Simulation summary

At the DFT (PBE) level, a (010)-oriented surface of orthorhombic InAlSc4N6 in Cmmm, no. 65 (film thickness 13.4 Å) shows an electron affinity of 3.37 eV.

At the PBE+D3(BJ) level, a sheet of Sb2S3 in R-3m (2 layers) shows a mean distance to the nearest neighbour of 2.702 Å, a height between the outermost atoms of 15.60 Å and a mean spacing of the layers of 9.101 Å.

According to HSE06@PBE, a sheet of ZrAsBr in P3m1 (3 layers) (remark: doubtful: differences from other cells or methods may come from unequal k-meshes, smearings or other settings) has an ionization potential of 6.31 eV.

At the HSE06 hybrid DFT level, a sheet of BiScSTe2 in R3m (1 layer) (remark: doubtful) shows an electron affinity of 4.81 eV.

According to DFT (PBEsol), In12P6As3BiSb2 in P1 has an energy of mixing from In4P2AsSb and In4P2AsBi in the Cm structure of 0.329 meV/atom.

According to r2SCAN meta-GGA, a (100)-oriented surface of monoclinic WAs2 in C2/m, no. 12 (film thickness 12.0 Å) has a density of states within about 0.2 eV of the Fermi level of 0.542 states/eV per atom.

At the r2SCAN meta-GGA level, a neutral Si vacancy defect (VSi) (4-fold site) in orthorhombic GeSi2N4 in Imma, no. 74 (56-atom supercell) shows a mean outward shift of the defect site's first shell of neighbours of 0.234 Å and a largest shift of a host atom of 0.260 Å.

At the DFT (PBE) level, W shows a volume of 16.0 Å³ per atom. As measured, W (Im-3m) has a volume of 15.85 Å³/atom (298 K, diffraction).